Computed values

DFT (PBEsol) predicts that Y2PdAg (space group P4/mmm) has an a-axis length of 3.505 Å, a cell length c of 7.123 Å, a crystal density of 7.443 g/cm³ and a mean nearest-neighbor separation of 3.026 Å. r2SCAN meta-GGA predicts that CuAuSn (space group P42/mmc) has an a-axis length of 4.192 Å, a crystal density of 10.96 g/cm³, a mean nearest-neighbor separation of 2.658 Å and an average distance from Au to its 4 nearest neighbors of 2.658 Å. r2SCAN meta-GGA gives rock salt PbTe (+1.2% uniaxial deformation along [111]) an a-axis length of 6.544 Å, a crystal density of 7.937 g/cm³, a mean nearest-neighbor separation of 3.272 Å, a min. Pb–1NN distance of 3.272 Å, a maximum first-shell bond length around lead of 3.272 Å and a mean ε_trans of -0.398 %. In experiments on unstrained PbTe (Fm-3m), a = 6.452 Å (300 K) and the density is 8.16 g/cm³ (given as specific gravity). r2SCAN meta-GGA gives Nb4Co3Ir (space group I4/mmm) (-3% uniaxial deformation along [110]) an a-axis length of 5.567 Å, a cell length c of 7.446 Å, a crystal density of 10.67 g/cm³, a mean nearest-neighbor separation of 2.671 Å, a min. Co–1NN distance of 2.671 Å and a maximum first-shell bond length around cobalt of 2.783 Å. r2SCAN meta-GGA predicts that CrMo3Ru2 (space group R-3m) has an a-axis length of 5.045 Å, a cell length c of 11.93 Å, a crystal density of 10.27 g/cm³, a mean nearest-neighbor separation of 2.599 Å, a min. Cr–1NN distance of 2.465 Å and a maximum first-shell bond length around chromium of 2.465 Å. r²SCAN+D3(BJ) predicts that Sb4Se3 (space group Pnma) (under 2 GPa pressure) has an a-axis length of 9.247 Å, a unit cell dimension b of 8.271 Å, a cell length c of 10.64 Å, a crystal density of 5.910 g/cm³, a mean nearest-neighbor separation of 2.590 Å and a min. Sb–1NN distance of 2.564 Å. HSE06 hybrid DFT gives Ca2SnTe3 (space group C2/m) an a-axis length of 7.810 Å, a unit cell dimension b of 13.61 Å, a cell length c of 4.518 Å, a crystal density of 4.933 g/cm³, a mean nearest-neighbor separation of 3.186 Å and an average distance from Sn to its 6 nearest neighbors of 3.197 Å. DFT (PBEsol) predicts that ordered chalcopyrite ZnSnP2 (under biaxial strain of +1% in the (001) plane) has an a-axis length of 5.680 Å, a cell length c of 11.17 Å, a crystal density of 4.535 g/cm³, a mean nearest-neighbor separation of 2.410 Å, a min. Sn–1NN distance of 2.524 Å and a maximum first-shell bond length around tin of 2.524 Å. In experiments on unstrained ZnSnP2 (chalcopyrite, I-42d), a = 5.65, c = 11.3 Å (298 K) and the density is 4.527 g/cm³ (X-ray). r2SCAN meta-GGA predicts that CsAgF5 (space group C2/m) (remark: doubtful: two programs disagree under PBEsol) has an a-axis length of 11.02 Å. r2SCAN meta-GGA predicts that Mg2La3In (space group Cmmm) has an a-axis length of 5.576 Å, a unit cell dimension b of 16.82 Å, a cell length c of 4.012 Å, a crystal density of 5.118 g/cm³ and a mean nearest-neighbor separation of 3.415 Å. r2SCAN meta-GGA predicts that Li5NCl2 (space group R-3m) has an a-axis length of 3.614 Å, a cell length c of 28.43 Å, a crystal density of 1.853 g/cm³ and a mean nearest-neighbor separation of 2.182 Å. r2SCAN meta-GGA predicts that LaYRu2Co2B4 (space group C222) has an a-axis length of 5.331 Å, a unit cell dimension b of 9.785 Å, a cell length c of 5.335 Å, a crystal density of 7.053 g/cm³, a mean nearest-neighbor separation of 2.255 Å and a min. Co–1NN distance of 2.047 Å. HSE06 hybrid DFT gives Na2CaHfTe4 (space group P2/m) (at 6 GPa) an a-axis length of 7.304 Å, a unit cell dimension b of 4.140 Å, a cell length c of 7.394 Å, a crystal density of 6.057 g/cm³, a mean nearest-neighbor separation of 2.920 Å and a min. Hf–1NN distance of 2.844 Å. HSE06 hybrid DFT gives Cu6SnWSe4S4 (space group Imm2) (under biaxial strain of +2.4% in the (010) plane) an a-axis length of 8.048 Å, a unit cell dimension b of 7.749 Å, a cell length c of 11.41 Å, a crystal density of 5.262 g/cm³, a mean nearest-neighbor separation of 2.354 Å and a min. W–1NN distance of 2.242 Å. HSE06 hybrid DFT predicts that beta-WO3 (space group Pbcn) (-0.5% uniaxial deformation along [100]) has an a-axis length of 7.531 Å, a mean nearest-neighbor separation of 1.776 Å and a mean ε_trans of 0.690 %. r2SCAN meta-GGA predicts that Li2NaTaS4 (space group P-42m) (+3% biaxial strain in the (001) plane) has an a-axis length of 6.267 Å, a cell length c of 6.843 Å, a crystal density of 2.138 g/cm³, a mean nearest-neighbor separation of 2.423 Å, a min. Li–1NN distance of 2.572 Å and a maximum first-shell bond length around lithium of 2.572 Å. r2SCAN meta-GGA gives SrHfO3 (space group Cmcm) (under biaxial strain of -1.5% in the (001) plane) an a-axis length of 3.158 Å, a unit cell dimension b of 10.65 Å, a cell length c of 7.841 Å, a crystal density of 7.912 g/cm³, a mean nearest-neighbor separation of 2.165 Å and a min. Sr–1NN distance of 2.463 Å. Experimentally, unstrained SrHfO3 (orthorhombic perovskite, Pnma) has a density of 7.6 g/cm³. HSE06 hybrid DFT gives SrAg2S2 (space group I41/amd) (+2% uniaxial deformation along [110]) an a-axis length of 6.197 Å, a cell length c of 12.77 Å, a crystal density of 4.980 g/cm³, a mean nearest-neighbor separation of 2.503 Å, a min. S–1NN distance of 2.385 Å and a maximum first-shell bond length around sulfur of 2.385 Å. r2SCAN meta-GGA gives tetragonal BaMoO4 (under biaxial strain of +0.75% in the (001) plane) an a-axis length of 5.658 Å, a cell length c of 12.66 Å, a crystal density of 4.873 g/cm³, a mean nearest-neighbor separation of 1.935 Å, a min. Mo–1NN distance of 1.773 Å and a maximum first-shell bond length around molybdenum of 1.773 Å. Measurements on unstrained BaMoO4 (I41/a) find a = 5.56 Å (powder XRD). Measurements on unstrained BaMoO4 (scheelite, I41/a) find a density of 4.975 g/cm³. DFT (PBEsol) predicts that Mn2FeAl (space group P4/mmm) has an a-axis length of 3.884 Å, a cell length c of 3.063 Å, a crystal density of 6.923 g/cm³, a mean nearest-neighbor separation of 2.473 Å and an average distance from Al to its 12 nearest neighbors of 2.564 Å. r2SCAN meta-GGA predicts that zinc blende GaSb (space group F-43m) has an a-axis length of 6.134 Å, a crystal density of 5.511 g/cm³, a mean nearest-neighbor separation of 2.656 Å and a minimum pair distance r_min around Ga sites of 2.656 Å. Measurements on GaSb (F-43m) find a = 6.12 Å (zincblende, 293 K) and a density of 5.62 g/cm³ (zincblende). r2SCAN meta-GGA gives CoCuAl (space group I4mm) (-2.4% uniaxial strain along [110]) an a-axis length of 2.797 Å, a cell length c of 8.800 Å, a crystal density of 7.213 g/cm³, a mean nearest-neighbor separation of 2.408 Å, a min. Cu–1NN distance of 2.463 Å and a maximum first-shell bond length around copper of 2.907 Å. r2SCAN meta-GGA gives Mg3Cd3Se2Te4 (space group P3m1) (under biaxial strain of -1% in the (0001) plane) an a-axis length of 4.447 Å, a cell length c of 22.15 Å, a crystal density of 4.721 g/cm³, a mean nearest-neighbor separation of 2.707 Å, a min. Te–1NN distance of 2.762 Å and a maximum first-shell bond length around tellurium of 2.830 Å. HSE06 hybrid DFT gives CsKAgSb (space group P21/m) (under biaxial strain of -2.4% in the (001) plane) an a-axis length of 6.440 Å, a unit cell dimension b of 6.336 Å, a cell length c of 7.766 Å, a crystal density of 4.378 g/cm³, a mean nearest-neighbor separation of 3.202 Å and a min. Cs–1NN distance of 3.787 Å.